Computed values

Task: estimate the PBE0@PBE result for MgCdZn₂O₄ (space group P3m1) ((112̄0) plane strained biaxially by +2.25%).
Answer: theoretical smallest direct gap 2.654 eV

Q: What does LAK give for SnSi₃CGe₃ (space group Cm)?
A: The theoretical smallest direct gap is 0.444 eV.

When unstrained MnPS3 (C2/m) is measured, the band gap is 3.0 eV.
Task: estimate the rev-vdW-DF2 result for manganese thiophosphate (space group C2/m) (+1.5% uniaxial deformation along [010]).
Answer: theoretical smallest direct gap 1.092 eV

Q: What does DFT-LDA give for CaSrSn₂O₆ (space group P4/mmm)?
A: The theoretical smallest direct gap is 2.834 eV.

Q: What does GLLB-SC give for BaSrZr2O6 (space group Pmm2)?
A: The theoretical smallest direct gap is 6.527 eV.

Q: What does r²SCANh give for Al₄As₃Sb (space group R3m) (external pressure of 8 GPa)?
A: The theoretical smallest direct gap is 1.949 eV.

Task: estimate the r²SCAN result for La₂YScO₆ (space group Amm2) (external pressure of 5 GPa).
Answer: theoretical smallest direct gap 4.135 eV

Task: estimate the GGA-PBEsol result for NaBiF₂Br₂ (space group P4mm) ((001) plane strained biaxially by -1%).
Answer: theoretical smallest direct gap 1.459 eV

Task: estimate the HSE03 result for HfTiS₄ (space group P3̄m1).
Answer: theoretical smallest direct gap 0.974 eV

Task: estimate the GGA-PBEsol result for indium orthoniobate (space group Cmmm) (ε_biax = +2% in the (001) plane, all other strains zero).
Answer: theoretical smallest direct gap 1.891 eV

Measurements on Zr3N4 (cubic (c-Zr3N4), I-43d) find a band gap of 1.6 eV.
Task: estimate the HSE06@PBE result for Zr3N4 (space group I-43d).
Answer: theoretical smallest direct gap 2.867 eV

In the lab, unstrained NiAs2 (β, rammelsbergite, marcasite type, Pnnm) shows a band gap of 0.05 eV (ceramic, thermal gap, approximate, from data at 400-500 K, resistivity vs temperature).
Q: What does SCAN give for NiAs2 (space group C2/c) (+2% uniaxial strain along [001])?
A: The theoretical smallest direct gap is 0.413 eV.

Q: What does r²SCAN give for SnZnO2 (space group P4/nmm)?
A: The theoretical smallest direct gap is 1.679 eV.

Experiment gives BaS (Fm-3m) a smallest direct gap of 3.94 eV (NaCl structure, 2 K, at X).
Q: What does HSE give for rock salt barium monosulfide?
A: The theoretical smallest direct gap is 3.412 eV.

Task: estimate the HSE06@PBE result for Mg4AlNbO8 (space group I-4) (+3.38% shear strain between [001] and [100]).
Answer: theoretical smallest direct gap 5.149 eV

Q: What does r²SCAN give for GeSc₂Se₂Te₂ (space group I4̄m2) (ε_biax = +1.6% in the (001) plane, all other strains zero)?
A: The theoretical smallest direct gap is 0.698 eV.